Relaxed structures from a DFT study of I on Sb's site in AlSb (F-43m)

They can include metastable forms and reference structures, such as a clean host or a free molecule. Learned potentials proposed many of the starting structures, and made any amorphous part.

A periodic cell (Al64ISb63, charge -1, atomic moments summing to 0.2 μB), relaxed in r2SCAN+rVV10:
128
Lattice="-12.3163 0 12.3163 0 12.3163 12.3163 -12.3163 12.3163 0" pbc="T T T"
Al -6.16 3.088 3.078
Al -9.239 6.173 3.079
Al -3.077 6.168 3.095
Al -0.114 3.182 3.197
Al -9.139 12.203 3.201
Sb -4.622 4.627 4.621
Sb -7.697 7.711 4.621
Sb -10.803 10.75 4.631
Sb -13.882 13.82 4.626
Al -9.239 3.089 6.158
Al -3.085 3.095 6.164
Al -12.318 6.16 6.158
Al -6.153 6.179 6.166
Al -9.229 9.249 6.172
Al -12.318 12.307 6.178
Al -9.237 15.376 6.184
Al -12.311 18.474 6.166
Sb -7.695 4.629 7.696
Sb -10.774 7.701 7.693
Sb -4.612 7.713 7.705
Sb -13.864 10.762 7.702
Sb -7.689 10.783 7.707
Sb -16.946 13.845 7.685
Sb -10.786 13.845 7.715
Sb -13.859 16.941 7.702
Al -6.149 3.097 9.232
Al -9.226 6.178 9.238
Al -3.068 6.179 9.249
Al -12.313 9.231 9.243
Al -15.404 12.314 9.232
Al -12.319 15.405 9.244
Al -6.151 9.253 9.256
Al -9.235 12.31 9.253
Al -2.955 12.293 9.362
Sb -10.791 4.629 10.744
Sb -20.003 13.828 10.748
Sb -13.857 7.684 10.773
Sb -7.688 7.7 10.786
Sb -16.935 10.764 10.77
Sb -10.779 10.77 10.788
Sb -4.621 10.782 10.801
Sb -13.862 13.853 10.769
Sb -7.702 13.864 10.781
Sb -16.931 16.944 10.773
Sb -10.774 16.942 10.775
Sb -13.848 20.031 10.783
Al -1.008 11.322 11.308
Al -9.142 3.186 12.194
Al -18.474 6.16 12.313
Al -12.312 6.156 12.314
Al -15.389 9.232 12.316
Al -9.232 9.236 12.326
Al -18.459 12.312 12.313
Al -12.314 12.325 12.317
Al -6.178 12.307 12.315
Al -15.389 15.406 12.312
Al -9.239 15.406 12.316
Al -3.108 15.388 12.305
Al -18.466 18.476 12.321
Al -12.328 18.476 12.304
Al -9.245 21.535 12.297
Al -15.343 21.613 12.345
Sb -13.874 4.619 13.839
Sb -20.007 10.759 13.836
Sb -16.916 13.845 13.845
Sb -16.924 20.012 13.84
Sb -10.783 20.01 13.848
Sb -16.935 7.701 13.857
Sb -10.777 7.686 13.854
Sb -13.844 10.77 13.853
Sb -7.699 10.77 13.873
I -23.085 13.842 13.87
Sb -10.775 13.864 13.857
Sb -4.637 13.852 13.854
Sb -20 16.927 13.87
Sb -13.855 16.942 13.858
Sb -7.699 16.945 13.858
Sb -13.807 23.143 13.916
Al -9.238 6.157 15.389
Al -18.463 9.249 15.41
Al -12.305 9.236 15.401
Al -15.38 12.312 15.398
Al -9.237 12.321 15.397
Al -3.115 12.292 15.383
Al -18.45 15.378 15.392
Al -12.316 15.406 15.396
Al -15.413 18.472 15.393
Al -18.471 21.526 15.387
Al -12.336 21.532 15.388
Sb -13.846 7.698 16.943
Sb -16.924 10.782 16.943
Sb -10.761 10.77 16.933
Sb -13.851 13.865 16.931
Sb -7.699 13.867 16.934
Sb -23.069 16.93 16.949
Sb -16.929 16.917 16.939
Sb -10.773 16.945 16.933
Sb -20.014 19.998 16.934
Sb -13.863 19.999 16.936
Sb -16.952 23.076 16.936
Sb -19.989 13.861 16.958
Al -15.378 9.251 18.484
Al -18.442 12.322 18.505
Al -12.317 12.308 18.456
Al -6.17 12.306 18.462
Al -15.412 15.367 18.494
Al -18.477 18.454 18.47
Al -21.563 21.526 18.477
Al -15.403 21.543 18.47
Sb -13.83 10.782 20.012
Sb -10.778 13.853 19.997
Sb -20.006 16.918 20.021
Sb -13.858 16.933 19.997
Sb -23.108 20.008 20.023
Sb -16.94 19.998 20.009
Sb -20.012 23.076 19.997
Sb -16.885 13.803 20.065
Al -9.246 12.296 21.52
Al -18.455 15.366 21.539
Al -12.326 15.392 21.525
Al -21.557 18.471 21.537
Al -15.399 18.457 21.55
Al -18.48 21.542 21.546
Al -24.603 21.609 21.604
Sb -16.951 16.933 23.09
Sb -20.013 20 23.087
Sb -23.033 23.141 23.136
Sb -13.778 13.945 23.168

A periodic cell (Al64ISb63, charge +1, atomic moments summing to 0.2 μB), relaxed in r2SCAN+rVV10:
128
Lattice="-12.3163 0 12.3163 0 12.3163 12.3163 -12.3163 12.3163 0" pbc="T T T"
Al -6.167 3.079 3.086
Al -3.093 6.171 3.084
Al -6.153 9.235 3.086
Al -9.086 12.157 3.234
Al -0.185 3.245 3.268
Sb -4.628 4.625 4.615
Sb -7.708 7.705 4.611
Sb -10.812 10.756 4.636
Sb -13.889 13.817 4.652
Al -3.096 3.094 6.166
Al -6.165 6.17 6.153
Al -0.016 6.17 6.161
Al -15.39 9.229 6.161
Al -9.233 9.234 6.166
Al -12.315 12.313 6.196
Al -6.154 12.318 6.163
Al -9.237 15.396 6.189
Sb -7.703 4.622 7.688
Sb -10.786 7.7 7.692
Sb -4.626 7.709 7.691
Sb -13.858 10.763 7.71
Sb -7.705 10.789 7.693
Sb -16.938 13.847 7.691
Sb -10.777 13.858 7.716
Sb -13.861 16.939 7.697
Al -6.151 3.09 9.217
Al -15.389 6.153 9.242
Al -9.233 6.169 9.224
Al -3.088 6.167 9.229
Al -18.472 9.229 9.241
Al -12.312 9.232 9.248
Al -6.163 9.248 9.23
Al -0.017 9.228 9.222
Al -15.396 12.316 9.236
Al -3.09 12.315 9.226
Al -12.327 15.4 9.242
Al -6.163 15.391 9.245
Al -9.248 18.47 9.236
Al -9.236 12.314 9.251
Sb -19.982 13.818 10.743
Sb -10.801 4.635 10.753
Sb -13.85 7.688 10.782
Sb -7.699 7.703 10.768
Sb -16.923 10.763 10.772
Sb -10.776 10.771 10.783
Sb -4.623 10.784 10.772
Sb -13.855 13.848 10.774
Sb -7.699 13.854 10.785
Sb -16.936 16.935 10.769
Sb -10.777 16.926 10.777
Sb -13.857 20.009 10.776
Al -9.05 3.247 12.133
Al -0.162 12.151 12.159
Al -12.303 6.174 12.329
Al -6.154 6.167 12.298
Al -15.387 9.23 12.318
Al -9.229 9.24 12.315
Al -3.094 9.228 12.301
Al -18.439 12.313 12.315
Al -12.314 12.315 12.315
Al -6.166 12.309 12.318
Al -15.39 15.398 12.304
Al -9.242 15.389 12.319
Al -3.108 15.393 12.318
Al -12.321 18.462 12.31
Al -6.165 18.468 12.322
Al -9.24 21.521 12.313
Sb -13.879 4.636 13.833
Sb -16.943 7.701 13.847
Sb -19.997 10.758 13.821
Sb -13.851 10.774 13.849
Sb -10.772 7.712 13.861
Sb -7.696 10.77 13.863
I -23.094 13.832 13.854
Sb -10.775 13.847 13.856
Sb -16.919 13.857 13.854
Sb -4.633 13.854 13.858
Sb -13.855 16.926 13.852
Sb -7.702 16.925 13.856
Sb -19.987 16.954 13.882
Sb -16.939 20.011 13.851
Sb -10.779 19.997 13.853
Sb -13.882 23.066 13.883
Al -9.238 6.178 15.393
Al -12.32 9.244 15.4
Al -15.385 12.312 15.393
Al -9.237 12.311 15.393
Al -3.113 12.309 15.396
Al -18.442 15.396 15.396
Al -12.314 15.389 15.388
Al -15.394 18.471 15.383
Al -9.236 18.463 15.397
Al -18.478 21.543 15.395
Al -12.319 21.52 15.393
Sb -13.863 7.705 16.932
Sb -16.94 10.789 16.928
Sb -10.771 10.772 16.932
Sb -7.698 13.846 16.933
Sb -20 13.889 16.947
Sb -13.853 13.855 16.927
Sb -16.923 16.942 16.939
Sb -10.779 16.925 16.929
Sb -20.005 20.004 16.943
Sb -13.861 19.999 16.936
Sb -16.941 23.074 16.942
Sb -23.066 16.954 16.959
Al -15.403 9.247 18.47
Al -9.238 9.23 18.468
Al -12.318 12.311 18.462
Al -6.162 12.309 18.471
Al -15.39 15.39 18.469
Al -9.233 15.394 18.464
Al -18.465 18.471 18.483
Al -12.31 18.468 18.469
Sb -13.86 10.785 20.008
Sb -16.938 13.868 20.012
Sb -10.777 13.853 19.998
Sb -20.007 16.941 20.024
Sb -13.859 16.939 20.005
Sb -23.093 20.014 20.009
Sb -16.927 20.01 20.022
Sb -20.008 23.076 20.008
Al -9.239 12.309 21.52
Al -12.315 15.393 21.524
Sb -13.874 13.884 23.075
Sb -16.942 16.94 23.09
Sb -20.013 20 23.087
Sb -23.069 23.067 23.068

A periodic cell (Al64ISb63), relaxed in r2SCAN+rVV10:
128
Lattice="-12.3163 0 12.3163 0 12.3163 12.3163 -12.3163 12.3163 0" pbc="T T T"
Al -3.071 3.064 0.018
Al -9.249 9.242 0.01
Al -0.243 3.251 3.393
Al -9.088 12.094 3.37
Sb -4.621 4.623 4.594
Sb -7.705 7.706 4.593
Sb -10.856 10.647 4.658
Sb -13.988 13.779 4.668
Al -6.155 6.173 6.125
Al -3.12 3.085 6.171
Al -9.241 9.201 6.174
Al -3.078 9.242 6.179
Al -12.329 12.301 6.16
Al -6.117 12.303 6.231
Al -9.248 15.379 6.218
Al -12.33 18.522 6.231
Sb -7.695 4.634 7.654
Sb -10.82 7.695 7.657
Sb -4.629 7.697 7.696
Sb -13.882 10.755 7.68
Sb -7.705 10.757 7.709
Sb -16.939 13.826 7.651
Sb -10.8 13.832 7.714
Sb -13.879 16.935 7.708
Al -6.095 3.109 9.147
Al -9.225 6.218 9.16
Al -12.334 9.23 9.223
Al -15.406 12.306 9.219
Al -9.245 12.297 9.245
Al -12.335 15.391 9.24
Al -3.08 6.181 9.255
Al -6.146 9.238 9.258
Al -0.014 9.305 9.306
Al -3.011 12.297 9.312
Al -6.149 15.388 9.257
Al -9.238 18.483 9.254
Sb -10.839 4.74 10.619
Sb -19.897 13.817 10.595
Sb -13.883 7.69 10.756
Sb -7.707 7.687 10.772
Sb -16.949 10.763 10.754
Sb -10.796 10.76 10.774
Sb -4.596 10.753 10.803
Sb -13.876 13.845 10.769
Sb -7.703 13.843 10.773
Sb -16.947 16.938 10.768
Sb -10.787 16.932 10.768
Sb -13.878 20.041 10.801
Al -11.317 0.977 11.682
Al -9.479 2.836 11.843
Al -6.308 6.011 12.313
Al -18.466 6.163 12.31
Al -12.309 6.185 12.288
Al -15.407 9.237 12.296
Al -9.245 9.228 12.31
Al -18.46 12.344 12.273
Al -12.329 12.311 12.308
Al -6.149 12.307 12.305
Al -15.409 15.394 12.305
Al -9.242 15.392 12.303
Al -12.325 18.482 12.3
Al -15.41 21.536 12.419
Sb -13.748 23.211 13.611
Sb -20.289 16.667 13.676
Sb -13.839 4.631 13.843
Sb -20.015 10.814 13.829
Sb -13.873 10.772 13.844
Sb -7.7 10.767 13.84
Sb -16.948 13.855 13.847
Sb -10.785 13.853 13.839
Sb -13.87 16.938 13.837
Sb -7.698 16.939 13.834
Sb -17.044 19.91 13.807
Sb -16.937 7.713 13.857
Sb -10.793 7.699 13.854
Sb -4.609 13.833 13.86
Sb -10.807 20.03 13.852
I -23.4 13.583 14.5
Al -9.269 6.053 15.297
Al -18.582 15.379 15.301
Al -12.461 21.602 15.265
Al -15.35 24.498 15.27
Al -15.39 6.177 15.4
Al -12.329 9.245 15.394
Al -6.188 9.179 15.366
Al -18.473 9.261 15.397
Al -15.405 12.314 15.388
Al -9.238 12.312 15.372
Al -12.328 15.399 15.373
Al -6.158 15.391 15.368
Al -15.455 18.449 15.365
Al -9.247 18.483 15.364
Sb -10.784 10.786 16.921
Sb -13.862 13.854 16.917
Sb -7.705 13.863 16.909
Sb -17.021 16.894 16.866
Sb -10.778 16.936 16.905
Sb -20.063 19.926 16.86
Sb -13.899 20.016 16.864
Sb -16.934 23.053 16.861
Sb -13.852 7.707 16.951
Sb -16.932 10.785 16.951
Sb -19.977 13.865 17.012
Sb -23.082 16.976 17.022
Al -9.261 9.175 18.408
Al -6.134 12.296 18.384
Al -15.461 15.374 18.415
Al -18.5 18.453 18.441
Al -12.345 18.497 18.391
Al -15.417 21.534 18.436
Al -12.306 12.338 18.475
Al -9.247 15.395 18.459
Sb -13.927 16.972 19.887
Sb -19.974 23.025 19.875
Sb -13.841 10.793 20.016
Sb -10.773 13.873 20.034
Sb -20.009 16.937 20.036
Sb -16.958 19.998 19.981
Sb -16.884 13.843 20.079
Sb -23.102 20.067 20.076
Al -21.46 24.558 21.431
Al -12.406 15.483 21.454
Al -15.412 18.467 21.516
Al -18.485 21.545 21.516
Sb -13.779 13.908 23.123
Sb -16.913 16.933 23.101
Sb -20.01 20.033 23.099
Sb -23.015 23.166 23.094

A periodic cell (Al27ISb26), relaxed in r2SCAN+rVV10:
54
Lattice="9.2372 0 -9.2372 0 9.2372 -9.2372 9.2372 9.2372 0" pbc="T T T"
Sb 16.825 16.818 -16.897
I 9.951 10.726 -16.788
Sb 13.882 13.86 -16.843
Al 9.346 6.25 -15.34
Al 15.509 12.419 -15.294
Sb 11.008 7.881 -14.045
Sb 13.853 10.884 -13.869
Sb 10.699 13.869 -13.851
Sb 7.549 10.72 -13.755
Sb 17.093 13.911 -13.776
Sb 13.825 16.894 -13.827
Al 9.343 9.197 -12.433
Al 15.283 9.223 -12.37
Al 12.186 6.11 -12.299
Al 6.203 6.158 -12.314
Al 12.254 12.325 -12.314
Al 9.353 3.114 -12.198
Sb 16.816 10.821 -10.87
Sb 7.886 7.61 -10.845
Sb 13.786 7.675 -10.806
Sb 4.715 10.687 -10.784
Sb 10.732 10.779 -10.781
Sb 7.669 13.863 -10.766
Sb 13.811 13.89 -10.818
Sb 10.762 16.982 -10.74
Sb 11.02 4.348 -10.509
Al 9.357 6.028 -9.259
Al 15.297 6.118 -9.262
Al 6.331 9.142 -9.338
Al 12.272 9.219 -9.255
Al 15.299 12.311 -9.257
Al 9.211 12.321 -9.221
Al 12.298 15.397 -9.228
Al 3.501 11.72 -8.685
Sb 7.548 4.718 -7.764
Sb 4.678 7.715 -7.808
Sb 10.742 7.694 -7.689
Sb 7.666 10.792 -7.687
Sb 13.804 10.758 -7.709
Sb 10.763 13.865 -7.694
Al 3.446 9.819 -6.775
Al 12.273 6.156 -6.152
Al 15.319 9.211 -6.167
Al 9.216 9.258 -6.155
Al 12.295 12.309 -6.159
Al 6.065 6.215 -6.138
Al 8.772 3.327 -5.912
Sb 4.559 4.634 -4.612
Sb 7.658 7.72 -4.624
Sb 10.77 10.775 -4.601
Al 3.084 0.012 -3.074
Al 6.083 3.114 -3.044
Al 9.188 6.202 -3.049
Al 8.865 9.047 -0.181

A periodic cell (Al27ISb26, charge -2), relaxed in r2SCAN+rVV10 with forces of up to 0.13 eV/Å left:
54
Lattice="9.2372 0 -9.2372 0 9.2372 -9.2372 9.2372 9.2372 0" pbc="T T T"
Al 15.324 15.365 -18.34
Sb 13.659 13.584 -17.103
Sb 17.044 17.057 -17.113
I 9.733 10.558 -15.878
Al 12.344 15.271 -15.511
Al 9.283 6.304 -15.443
Al 6.227 9.227 -15.448
Al 15.389 12.39 -15.447
Sb 10.952 7.82 -13.981
Sb 17.011 13.898 -13.954
Sb 13.903 16.833 -13.993
Sb 13.882 10.803 -13.904
Sb 10.762 13.929 -13.79
Sb 7.378 10.793 -13.544
Al 9.285 9.223 -12.405
Al 15.448 15.365 -12.381
Al 12.414 18.38 -12.424
Al 9.256 3.15 -12.321
Al 12.156 6.117 -12.253
Al 15.345 9.238 -12.307
Al 12.313 12.289 -12.344
Sb 7.829 7.596 -10.841
Sb 13.839 7.635 -10.783
Sb 10.769 10.769 -10.79
Sb 16.935 10.798 -10.833
Sb 13.883 13.838 -10.825
Sb 10.855 16.923 -10.822
Sb 4.579 10.645 -10.73
Sb 7.665 13.897 -10.708
Sb 10.9 4.343 -10.583
Al 9.327 6.038 -9.261
Al 6.279 9.142 -9.333
Al 12.32 9.206 -9.261
Al 15.391 12.284 -9.251
Al 12.36 15.374 -9.275
Al 9.243 12.318 -9.235
Al 2.671 11.126 -8.927
Sb 4.68 7.687 -7.774
Sb 7.6 4.688 -7.697
Sb 10.774 7.671 -7.705
Sb 7.698 10.76 -7.719
Sb 13.845 10.763 -7.701
Sb 10.793 13.88 -7.709
Al 3.256 9.691 -6.694
Al 9.246 9.237 -6.163
Al 12.308 12.311 -6.156
Al 6.087 6.202 -6.123
Al 8.702 3.46 -5.642
Sb 4.54 4.655 -4.578
Sb 7.684 7.713 -4.606
Sb 10.793 10.757 -4.604
Al 9.214 6.207 -3.012
Al 5.926 3.178 -2.845
Al 0.438 0.409 -0.171

A periodic cell (Al27ISb26, charge -2), relaxed in r2SCAN+rVV10 with forces of up to 0.15 eV/Å left:
54
Lattice="9.2372 0 -9.2372 0 9.2372 -9.2372 9.2372 9.2372 0" pbc="T T T"
I 10.796 10.692 -16.999
Sb 13.879 13.854 -16.942
Sb 16.967 16.97 -16.93
Al 9.267 6.175 -15.369
Al 12.343 15.385 -15.398
Sb 13.733 10.817 -13.974
Sb 10.857 13.739 -14.001
Sb 16.927 13.857 -13.873
Sb 13.863 16.944 -13.864
Sb 10.744 7.734 -13.828
Sb 7.733 10.72 -13.833
Al 9.237 9.222 -12.256
Al 12.32 12.32 -12.33
Al 18.441 12.29 -12.318
Al 15.389 15.389 -12.31
Sb 16.848 10.716 -10.875
Sb 10.67 16.823 -10.916
Sb 10.748 4.591 -10.778
Sb 7.689 7.688 -10.755
Sb 13.815 7.699 -10.78
Sb 4.58 10.762 -10.79
Sb 10.776 10.804 -10.752
Sb 7.655 13.846 -10.763
Sb 13.844 13.847 -10.772
Al 15.421 12.308 -9.259
Al 12.293 15.429 -9.278
Al 9.252 6.148 -9.234
Al 15.394 6.185 -9.245
Al 6.146 9.245 -9.242
Al 12.325 9.249 -9.226
Al 9.226 12.351 -9.224
Sb 7.833 4.501 -7.767
Sb 4.57 7.75 -7.763
Sb 10.802 7.698 -7.702
Sb 7.712 10.776 -7.707
Sb 13.87 10.799 -7.693
Sb 10.796 13.878 -7.692
Al 6.187 6.122 -6.368
Al 9.26 9.235 -6.172
Al 6.172 0.027 -6.145
Al 3.11 3.111 -6.134
Al 6.156 12.288 -6.149
Al 8.197 4.088 -5.136
Al 4.162 8.105 -5.12
Sb 7.659 7.701 -4.741
Sb 4.673 4.674 -4.647
Sb 10.784 10.791 -4.626
Al 9.115 5.965 -3.312
Al 6.015 9.184 -3.252
Al 6.167 3.051 -3.119
Al 3.046 6.146 -3.111
Al 12.273 9.199 -3.078
Al 9.194 9.184 -0.155
Al 3.094 3.097 -0.047

A periodic cell (Al64ISb63, charge +1, atomic moments summing to 0.3 μB), relaxed in r2SCAN+rVV10:
128
Lattice="-12.3163 0 12.3163 0 12.3163 12.3163 -12.3163 12.3163 0" pbc="T T T"
Al -6.166 3.09 3.081
Al -9.23 6.159 3.086
Al -3.084 6.176 3.092
Al -6.146 9.239 3.09
Al -0.108 3.198 3.188
Al -9.129 12.218 3.188
Sb -4.622 4.63 4.617
Sb -7.688 7.704 4.62
Sb -10.806 10.766 4.62
Sb -13.869 13.833 4.621
Al -9.236 3.09 6.148
Al -3.085 3.098 6.162
Al -0.009 6.149 6.156
Al -6.147 6.172 6.169
Al -9.222 9.235 6.166
Al -12.313 12.322 6.178
Al -6.148 12.297 6.169
Al -9.232 15.386 6.193
Sb -7.699 4.629 7.693
Sb -10.787 7.704 7.692
Sb -4.608 7.705 7.708
Sb -13.865 10.781 7.694
Sb -7.695 10.774 7.71
Sb -16.944 13.862 7.687
Sb -10.776 13.851 7.714
Sb -13.854 16.934 7.705
Al -6.154 3.098 9.231
Al -9.224 6.177 9.23
Al -12.319 9.246 9.236
Al -15.403 12.326 9.229
Al -12.318 15.395 9.245
Al -6.155 15.376 9.235
Al -15.385 18.483 9.248
Al -9.242 18.465 9.232
Al -6.143 9.241 9.251
Al -9.232 12.311 9.252
Sb -10.808 4.632 10.757
Sb -13.866 7.704 10.767
Sb -7.696 7.704 10.784
Sb -16.938 10.78 10.767
Sb -10.781 10.777 10.781
Sb -4.606 10.779 10.793
Sb -20.011 13.834 10.763
Sb -13.862 13.854 10.771
Sb -7.699 13.857 10.785
Sb -16.928 16.934 10.779
Sb -10.773 16.928 10.777
Sb -13.849 20.026 10.784
Al -0.76 11.55 11.558
Al -9.131 3.197 12.209
Al -6.163 6.148 12.306
Al -12.318 6.187 12.313
Al -15.396 9.246 12.313
Al -9.234 9.246 12.32
Al -18.454 12.322 12.318
Al -12.318 12.321 12.314
Al -6.17 12.301 12.314
Al -15.389 15.395 12.315
Al -9.237 15.395 12.32
Al -3.122 15.393 12.318
Al -12.328 18.459 12.305
Al -6.162 18.473 12.313
Al -15.405 21.537 12.342
Al -9.245 21.512 12.314
Sb -13.874 4.631 13.824
Sb -16.938 7.705 13.846
Sb -20.013 10.767 13.826
I -23.107 13.834 13.841
Sb -10.777 7.708 13.855
Sb -13.851 10.778 13.851
Sb -7.7 10.775 13.867
Sb -16.92 13.851 13.857
Sb -10.776 13.855 13.851
Sb -4.643 13.857 13.856
Sb -20.003 16.936 13.889
Sb -13.856 16.928 13.859
Sb -7.701 16.944 13.855
Sb -16.961 19.985 13.859
Sb -10.78 19.989 13.852
Sb -13.894 23.061 13.928
Al -9.239 6.183 15.394
Al -12.313 9.246 15.398
Al -15.383 12.311 15.4
Al -9.238 12.319 15.394
Al -3.122 12.318 15.394
Al -18.442 15.386 15.4
Al -12.313 15.391 15.391
Al -15.402 18.465 15.39
Al -18.478 21.541 15.394
Al -12.318 21.512 15.388
Sb -13.847 7.704 16.937
Sb -16.922 10.775 16.939
Sb -10.766 10.775 16.932
Sb -13.85 13.857 16.932
Sb -7.702 13.867 16.93
Sb -23.06 16.937 16.948
Sb -16.927 16.932 16.946
Sb -10.779 16.94 16.927
Sb -20.007 20.009 16.942
Sb -13.864 20.004 16.937
Sb -16.948 23.091 16.939
Sb -19.997 13.874 16.953
Al -15.381 9.24 18.489
Al -12.32 12.302 18.461
Al -6.168 12.319 18.465
Al -15.399 15.376 18.478
Al -18.47 18.47 18.479
Al -12.319 18.47 18.468
Al -21.556 21.542 18.471
Al -15.398 21.555 18.468
Sb -13.84 10.779 20.026
Sb -16.937 13.838 20.013
Sb -10.778 13.856 19.987
Sb -20.003 16.932 20.023
Sb -13.864 16.939 20.003
Sb -23.09 19.986 19.99
Sb -16.935 20.021 20.013
Sb -20.011 23.091 20.001
Al -9.239 12.319 21.511
Al -12.314 15.392 21.51
Al -15.401 18.472 21.548
Al -24.607 21.538 21.546
Al -15.375 12.322 21.573
Al -18.481 21.555 21.55
Sb -13.868 13.935 23.081
Sb -16.946 16.939 23.085
Sb -20.011 20.005 23.085
Sb -23.021 23.063 23.056

A periodic cell (Al27ISb26, charge +2), relaxed in HSE06:
54
Lattice="9.2372 0 -9.2372 0 9.2372 -9.2372 9.2372 9.2372 0" pbc="T T T"
I 10.771 10.728 -16.948
Sb 13.881 13.879 -16.881
Sb 16.921 16.915 -16.901
Sb 16.936 13.877 -13.852
Sb 10.744 7.681 -13.841
Sb 7.684 10.746 -13.84
Sb 13.885 10.833 -13.829
Sb 10.838 13.882 -13.83
Sb 13.867 16.951 -13.848
Al 6.161 6.171 -12.316
Al 9.253 9.251 -12.287
Al 12.317 12.312 -12.269
Sb 10.727 4.64 -10.804
Sb 7.693 7.713 -10.785
Sb 13.852 7.701 -10.77
Sb 4.632 10.745 -10.791
Sb 10.782 10.779 -10.759
Sb 16.911 10.826 -10.804
Sb 7.702 13.847 -10.773
Sb 13.863 13.877 -10.777
Sb 10.813 16.912 -10.797
Al 9.242 6.203 -9.239
Al 6.187 9.249 -9.226
Al 12.317 9.233 -9.237
Al 9.236 12.31 -9.239
Al 15.354 12.307 -9.233
Al 12.303 15.362 -9.223
Sb 7.673 4.644 -7.755
Sb 4.636 7.677 -7.734
Sb 10.78 7.712 -7.699
Sb 7.715 10.778 -7.695
Sb 13.837 10.777 -7.701
Sb 10.776 13.832 -7.699
Al 3.081 3.076 -6.156
Al 12.32 6.206 -6.16
Al 9.238 9.232 -6.163
Al 15.37 9.25 -6.173
Al 6.205 12.313 -6.161
Al 9.255 15.363 -6.172
Al 6.159 6.153 -6.14
Al 9.066 3.275 -5.984
Al 3.253 9.084 -5.989
Sb 4.615 4.613 -4.622
Sb 7.706 7.697 -4.628
Sb 10.774 10.774 -4.641
Al 6.157 3.092 -3.078
Al 3.1 6.156 -3.078
Al 9.217 6.151 -3.081
Al 6.16 9.205 -3.081
Al 12.304 9.25 -3.108
Al 9.244 12.308 -3.124
Al 3.239 3.256 -0.159
Al 9.077 9.085 -0.166
Al 6.158 6.153 -0.021

A periodic cell (Al27ISb26, charge +1, net moment 1 μB), relaxed in HSE06:
54
Lattice="9.2372 0 -9.2372 0 9.2372 -9.2372 9.2372 9.2372 0" pbc="T T T"
I 10.768 10.717 -16.946
Sb 13.869 13.871 -16.919
Sb 16.914 16.912 -16.908
Sb 16.935 13.868 -13.856
Sb 13.86 16.935 -13.857
Sb 10.747 7.684 -13.845
Sb 7.672 10.753 -13.83
Sb 13.873 10.827 -13.847
Sb 10.802 13.873 -13.848
Al 6.163 6.168 -12.317
Al 9.242 9.246 -12.296
Al 12.309 12.324 -12.296
Sb 10.756 4.637 -10.796
Sb 7.703 7.699 -10.777
Sb 13.851 7.705 -10.779
Sb 4.648 10.751 -10.814
Sb 10.782 10.781 -10.771
Sb 16.915 10.82 -10.804
Sb 7.696 13.856 -10.784
Sb 13.861 13.869 -10.781
Sb 10.804 16.912 -10.803
Al 9.247 6.176 -9.231
Al 6.183 9.247 -9.24
Al 12.32 9.241 -9.237
Al 9.233 12.316 -9.25
Al 15.374 12.321 -9.232
Al 12.308 15.369 -9.234
Sb 7.683 4.638 -7.722
Sb 4.634 7.685 -7.736
Sb 10.783 7.71 -7.698
Sb 7.71 10.781 -7.702
Sb 13.851 10.781 -7.698
Sb 10.778 13.836 -7.703
Al 3.089 3.082 -6.155
Al 6.159 6.16 -6.153
Al 12.318 6.174 -6.165
Al 9.243 9.242 -6.164
Al 15.378 9.242 -6.161
Al 6.186 12.325 -6.174
Al 9.248 15.369 -6.171
Al 9.07 3.199 -6.002
Al 3.223 9.089 -6.021
Sb 4.62 4.626 -4.622
Sb 7.702 7.706 -4.633
Sb 10.782 10.78 -4.632
Al 6.157 3.087 -3.086
Al 3.09 6.158 -3.08
Al 9.218 6.151 -3.095
Al 6.154 9.219 -3.091
Al 12.315 9.24 -3.104
Al 9.25 12.32 -3.108
Al 3.242 3.196 -0.174
Al 9.083 9.078 -0.156
Al 6.151 6.151 -0.023

A periodic cell (Al27ISb26), relaxed in HSE06:
54
Lattice="9.2372 0 -9.2372 0 9.2372 -9.2372 9.2372 9.2372 0" pbc="T T T"
Al 15.416 15.414 -18.423
I 10.734 10.723 -16.979
Sb 13.851 13.844 -16.88
Sb 16.92 16.966 -16.879
Al 15.404 12.306 -15.366
Al 12.328 15.41 -15.387
Al 18.445 15.394 -15.421
Sb 10.754 7.701 -13.865
Sb 7.689 10.776 -13.854
Sb 10.836 13.848 -13.859
Sb 13.925 10.769 -13.785
Sb 16.942 13.867 -13.849
Sb 13.871 16.948 -13.841
Al 6.167 6.163 -12.31
Al 12.345 6.199 -12.293
Al 9.254 9.265 -12.301
Al 12.348 12.308 -12.306
Al 9.286 15.415 -12.296
Sb 10.749 4.636 -10.803
Sb 7.698 7.723 -10.777
Sb 4.625 10.779 -10.794
Sb 10.79 10.797 -10.763
Sb 7.718 13.901 -10.756
Sb 13.867 13.869 -10.768
Sb 10.833 16.964 -10.793
Sb 13.872 7.716 -10.73
Sb 17.015 10.833 -10.697
Al 15.385 12.302 -9.257
Al 12.293 15.394 -9.267
Al 9.244 6.186 -9.234
Al 12.315 9.245 -9.226
Al 6.172 9.266 -9.223
Al 9.235 12.329 -9.241
Sb 7.681 4.634 -7.726
Sb 4.613 7.7 -7.72
Sb 10.785 7.709 -7.692
Sb 7.71 10.798 -7.688
Sb 13.847 10.8 -7.69
Sb 10.776 13.871 -7.7
Al 3.086 3.111 -6.153
Al 9.25 9.246 -6.165
Al 15.369 9.24 -6.16
Al 9.162 3.197 -6.063
Al 6.186 6.196 -6.131
Al 3.202 9.181 -6.035
Sb 4.631 4.652 -4.608
Sb 7.748 7.717 -4.608
Sb 10.785 10.8 -4.63
Al 6.185 3.125 -3.06
Al 12.315 9.24 -3.107
Al 9.215 12.3 -3.093
Al 6.278 9.214 -2.964
Al 8.207 8.163 -1.03
Al 3.178 3.201 -0.089
